Simulation summary

r²SCAN+U run on CrAs3O6 [Ima2] finished: magnetic moment per atom = 0.0 μB per atom
r2SCAN run on ScHfGe4 [Amm2] finished: mean atomic volume = 18 Å3/atom
r2SCAN run on PbCuO2 [Imma] finished: magnetic moment per atom = 0.0 μB per atom
r2SCAN run on CsRuSiO5 [P4/nmm] finished: D_calc = 3.70 g cm⁻³, cohesive energy of the solid = 5.11 eV per atom
PBEsol run on PbTcO3 [Imma] finished: mean atomic volume = 12 Å3/atom
r²SCAN+rVV10 run on tetragonal CuI finished: mean atomic volume = 26 Å3/atom [measured: CuI (F-43m): volume = 29.08 Å³/atom (diffraction)]
r2SCAN run on Li2SnGe2O7 [C2/c] finished: magnetic moment per atom = 0.0 μB per atom
HSE06 run on BaMgZnAs2 [P42/mmc] finished: calculated band-gap energy = 0.9 eV
PBE run on VFeB3 [Cmcm] finished: site magnetic moment (max.) = 0.99 μB, μ_0M = 0.00 T, magnitude of the spin polarization at the Fermi level = 0.0 %, energy of the lowest non-ferromagnetic order relative to the ferromagnetic state = -2 meV per magnetic atom
r2SCAN run on NaCrS2 [Fd-3m] finished: mean atomic volume = 18 Å3/atom [measured: NaCrS2 (R-3m): volume = 17.67 Å³/atom (4 K, diffraction)]
r²SCAN+rVV10 run on PtPoO4 [C2/m] finished: enthalpy of formation = -0.8 eV per atom
r²SCANh run on NaLi2BeAlS4 [Cc] finished: calculated band-gap energy = 5.0 eV
r2SCAN run on Lu4IrBi2 [I4/mcm] finished: D_calc = 11.37 g cm⁻³, energy above the lowest-energy combination of other phases = 22 meV/atom, cohesive energy of the solid = 5.01 eV per atom, D(E_F) = 0.42 per eV per atom
r²SCAN+U run on La2CoCrO6 [R-3] finished: calculated smallest direct gap = 1.65 eV
HSEsol run on Li4BaSrTe4 [P-3m1] finished: magnetic moment per atom = 0.0 μB per atom
r2SCAN run on CsRhO2 [C2/m] finished: magnetic moment per atom = 0.2 μB per atom